crystal  space group  case  theory  remark  result  lab value
polar Pca2₁ ZrO₂ with cation-site fractions of 6.25% Y and 6.25% Ta  -  single-domain (001) epitaxial film at 0% in-plane biaxial strain, single Zr₂₈Y₂Ta₂O₆₄ SQS, 1 ∥ long axis, 3 ∥ polarization defined relative to the fluorite phase  r2SCAN+rVV10  -  clamped-ion e33 0.65 C/m²; internal-strain contribution to the piezoelectric constant e33 -2.35 C/m²; clamped-ion C33 423 GPa  -
Si(111) with one H on each top Si atom  -  etch step Cl(g) → Cl (on the site's own Si), with none of the surface's bonds parted (the first reaction of Cl• near the Si-Si back bond of (*Si)3SiCl), periodic surface cell, 1.15 nm² in area  r2SCAN+rVV10  not checked against measurements; its electronic state is in doubt; without the halogen atom's spin-orbit coupling  energy of the product relative to the separated reactants -1.22 eV  -
an isolated pair of neutral Zr and Pb atoms  -  lowest electronic state found  scalar-relativistic r2SCAN  -  highest occupied orbital eigenvalue ε_H at 0.35 Å -2.97 eV; highest occupied orbital eigenvalue ε_H at 0.4 Å -3.22 eV; highest occupied orbital eigenvalue ε_H at 0.45 Å -3.18 eV; highest occupied orbital eigenvalue ε_H at 0.5 Å -3.72 eV; highest occupied orbital eigenvalue ε_H at 0.6 Å -3.98 eV; highest occupied orbital eigenvalue ε_H at 0.7 Å -4.49 eV  -
rutile TiO2 with 2 Y for Ti and 1 O vacancy in 24 formula units  -  lowest arrangement found, stress-free, space group P1, the ideal rutile cell's axes a ≤ b  r2SCAN+rVV10  not checked against measurements; the rutile cell can't hold a distortion that may lower it; undoped rutile TiO2 comes out much too soft; includes local shifts around the defects  mean Ti polar displacement along the a axis 0.018 Å; avg. Ti polar shift ∥ b 0.029 Å; mean Ti polar displacement ⟨u_c⟩ 0.005 Å  -
gas-phase dissociation SeMe → Se + CH3  -  -  PBE0-D3(BJ)//ωB97X-D3(BJ)  not checked against measurements  bond cleavage energy at 0 K 2.74 eV  -
short-circuited MoN(0001)/HfO₂(111)/MoN(0001) capacitor with a polar Pca2_1 film and N-terminated electrodes  -  sharp-interface monodomain model, 6 cation planes, MoN (NiAs prototype) strained to the film's in-plane cell, cubic fluorite reference for P  r2SCAN+rVV10  not checked against measurements; the electrode is strained by up to 5.9%; an electrode reconstructed  internal electric field along the film normal (positive along the polarization) -1.7 MV/cm  -
Y interstitial in hydrogenated amorphous silicon carbonitride (a-SiCN:H, 39 at.% H)  -  charge state 0, averaged over the lowest-energy site in each cell  PBEsol on r2SCAN geometries  not checked against measurements; the glass is a bond-switching model; the glass settled further in some cells  solution energy relative to bulk Y 0.14 eV; solution energy with a gas-phase Y atom as reference -4.48 eV  -
step H₂O* + Cl* → HCl* + OH* on the Al-terminated (001) facet of the θ phase of CuAl₂  -  -  harmonic transition-state theory on rev-vdW-DF2  this method missed its lab check on barriers  log10 k_b (s⁻¹ per site, unit coverages) at 300 °C 11.2  -
orthorhombic ordered Hf₀.₅Zr₀.₅O₂  Cmmm  Er_Hf center, growth conditions chosen to minimise the dopant's formation energy, chemical potentials of -8.1 eV (Er) and -9.21 eV (Hf) referenced to the elements  r2SCAN with HSE06 band edges  the host itself is unstable; the chemical potentials are unsure; the guest's 4f shell is frozen; not checked against measurements  E_f(q = +1, E_F = E_VBM) 2.19 eV; E_f(q = -1, E_F = E_VBM) 2.52 eV; formation energy (E_F = E_g/2) -0.13 eV  -
isolated Pd⁰–Xe⁰ atom pair  -  lowest electronic state identified  scalar-relativistic r2SCAN  -  highest occupied orbital eigenvalue ε_H at 0.8 Å -2.39 eV; highest occupied orbital eigenvalue ε_H at 0.9 Å -2.02 eV; highest occupied orbital eigenvalue ε_H at 1 Å -3.83 eV; highest occupied orbital eigenvalue ε_H at 1.1 Å -5.04 eV; highest occupied orbital eigenvalue ε_H at 1.2 Å -5.88 eV; highest occupied orbital eigenvalue ε_H at 1.3 Å -6.52 eV  -
reaction Ru(acac)2(CO)2* → Ru(acac)(CO)2* + acac* on Ru(0001) precovered with 7.5 H per nm²  -  1.59 nm² cell, acac: acetylacetonate  optB88-vdW//rev-vdW-DF2  the same calculation in rev-vdW-DF2 missed its lab check on clean surfaces' barriers; any barrier to entering the layer is left out; the saddle is mainly another motion than the bond's breaking  transition-state energy relative to the gas-phase reactant -1.83 eV  -
(10-14) MgCl₂  -  reaction Mg* + 2 Cl* + HCOOH(g) → Mg vacancy + MgCl(HCOO)(g) + HCl(g) at a top Mg atom (originally bonded to 5 Cl), periodic surface cell, 1.56 nm² in area  r2SCAN+rVV10  this method missed its lab check on which materials etch  total reaction energy per atom removed 3.15 eV  -
*SiF₃I → *SiF₂I + *F on t-MoSi₂(112) (tetragonal phase, Si-terminated)  -  -  RPBE//rev-vdW-DF2  only an estimate, as no saddle converged  transition-state energy relative to the gas-phase reactant 1.12 eV  -
amorphous indium gallium zinc oxide with an atomic ratio of In:Ga:Zn = 3:1:2  -  O atom (bonded to 1 In, 1 Ga and 2 Zn at 1.87 to 2.20 Å) (the higher in coupling of 2 such), pristine, quenched model 6  r2SCAN  such values missed their lab check; a learned potential made the glass  ¹⁷O C_Q 1.96 MHz; electric field gradient asymmetry parameter 0.54  -
NiAl  Pm-3m  (111) surface, outer planes as cut: Al/Ni/Al/Ni at depths of 0.0/0.8/1.7/2.5 Å  rev-vdW-DF2  not checked against measurements  electron work function 4.50 eV  NiAl (CsCl structure (B2), Pm-3m): work function 4.81 eV ((110) face, photoemission low-energy cutoff)
amorphous indium gallium zinc oxide with an atomic ratio of In:Ga:Zn = 1:1:2  -  Zn atom (bonded to 3 O at 1.82 to 2.04 Å), pristine, quenched model 4  r2SCAN with semicore states  such values missed their lab check; a learned potential made the glass  ⁶⁷Zn quadrupolar coupling constant C_Q 49.6 MHz  -